Calculated properties

DFT (r2SCAN) predicts that cubic LiTiCoSn (space group F-43m, cubic) has a volume of 14.0 Å3/atom.

DFT (r2SCAN) gives tetragonal TiPt7 (space group I4/mmm, tetragonal) (ε_biax = +0.5% in the (001) plane) a volume of 15.3 Å3/atom.

DFT (r2SCAN) predicts that trigonal CaSn2S3 (space group P-3m1, trigonal) has a volume of 24.5 Å3/atom.

DFT (r2SCAN) gives tetragonal MgY2Ag (space group P4mm, tetragonal) a volume of 25.7 Å3/atom.

DFT (PBEsol) gives Mn7Pd9 (space group I4/mmm) (at 3 GPa) (remark: not the ground state) a volume of 14.1 Å3/atom.

DFT (r2SCAN) gives HgPb2SnS4 (space group C2/m) a volume of 24.8 Å3/atom.

MS2 predicts that cubic Ta3MoC4 (space group Pm-3m, cubic) has a volume of 10.8 Å3/atom.

Measurements on unstrained Pd2Si (P-62m) find a volume of 13.94 Å³/atom (diffraction). DFT (r2SCAN) predicts that Pd2Si (space group P-62m) (-0.75% uniaxial strain along [11-20]) has a volume of 14.1 Å3/atom.